## Fe2MnGa (Fm-3m)
vdW-DF3-opt2 results
theoretical E$_{g}$: 0.00 eV

## α-KNO$_{3}$
r2SCAN meta-GGA results
theoretical E$_{g}$: 3.51 eV

## Cs2AgBiBr6 (Fm-3m)
HSE06 hybrid DFT results
theoretical E$_{g}$: 2.21 eV
observed: band gap 1.95 eV (double perovskite, diffuse reflectance)

## tetragonal BaC$_{2}$
revPBE+D3 results
theoretical E$_{g}$: 1.67 eV